Computed values

TiS3 (space group P2_1/m, #11) was studied in SCAN+rVV10 (remark: doubtful), where its reciprocal of the direction-averaged inverse hole effective mass equals 0.684 m_0. As measured, it has a hole mass of 0.95 m_e (along b, nano-ARPES).

Al4ScN5 (space group Immm, #71) (-2.4% isotropic strain within the (001) plane) was studied in DFT-PBEsol, where its reciprocal of the direction-averaged inverse hole effective mass equals 0.516 m_0, its 50th-percentile optical transition energy equals 8.331 eV and its average in-plane stress (tensile positive) equals -15.67 GPa.

Within EV93, In2CaSiO6 (space group Cc, #9) ((001) plane strained biaxially by -3.6%, remaining dimensions unchanged) (remark: doubtful) is found to have a reciprocal of the direction-averaged inverse hole effective mass of 2.351 m_0.

Within DFT-PBEsol, K3SF (space group Pm-3m, #221) is found to have a reciprocal of the direction-averaged inverse hole effective mass of 0.956 m_0, a GH of 15.79 GPa, an E_Hill of 39.59 GPa, a c11 of 62.89 GPa and a c12 of 8.70 GPa.

Within DFT (LDA), Ta2SrO6 (space group P4/mmm, #123) (remark: doubtful) is found to have a reciprocal of the direction-averaged inverse hole effective mass of 1.377 m_0.

Within DFT (LDA), C5H5BrClN (space group Pca21) (remark: doubtful) is found to have a reciprocal of the direction-averaged inverse hole effective mass of 4.286 m_0.

Within optB88-vdW, C10H6O6 (space group C2/c, #15) (at 1.5 GPa) (remark: doubtful) is found to have a reciprocal of the direction-averaged inverse hole effective mass of 2.465 m_0.

TiCdBaSe4 (space group P2_1/m, #11) (+1% isotropic strain within the (100) plane) was studied in DFT-r2SCAN, where its reciprocal of the direction-averaged inverse hole effective mass equals 1.137 m_0, its strain-induced change in total energy equals 0.554 meV per atom and its average in-plane stress (tensile positive) equals 0.349 GPa.

Cu2MgSiS2Se2 (space group C2, #5) was studied in DFT-PBEsol, where its reciprocal of the direction-averaged inverse hole effective mass equals 0.470 m_0, its GH equals 26.62 GPa, its E_Hill equals 71.45 GPa, its Poisson's ratio (Voigt–Reuss–Hill average) equals 0.342 and its longitudinal sound velocity vl (polycrystalline) equals 5.144 km s⁻¹.

Within DFT (LDA), Sn2CdPb5Se8 (space group Cm, #8) is found to have a reciprocal of the direction-averaged inverse hole effective mass of 0.241 m_0.

Within DFT-HSE06, Pb4GeS2Se3 (space group R-3m, #166) (remark: doubtful) is found to have a reciprocal of the direction-averaged inverse hole effective mass of 0.125 m_0.

Within DFT-r2SCAN, BaSrGa2F10 (space group Imm2) (remark: doubtful) is found to have a reciprocal of the direction-averaged inverse hole effective mass of 4.181 m_0.

TaYO4 (space group Cmc2_1, #36) was studied in optPBE-vdW (remark: doubtful), where its reciprocal of the direction-averaged inverse hole effective mass equals 2.219 m_0.

Within PBEsol+D3, HgLi2SiS2Se2 (space group Fmm2, #42) (remark: doubtful) is found to have a reciprocal of the direction-averaged inverse hole effective mass of 0.978 m_0.

C2N4O4Se3 (space group C2/c) was studied in rVV10 (remark: doubtful), where its reciprocal of the direction-averaged inverse hole effective mass equals 2.262 m_0.

Within r²SCAN+D3(BJ), C4H5ClN2O4 (space group P21/c) (at 1.5 GPa) (remark: doubtful) is found to have a reciprocal of the direction-averaged inverse hole effective mass of 7.362 m_0.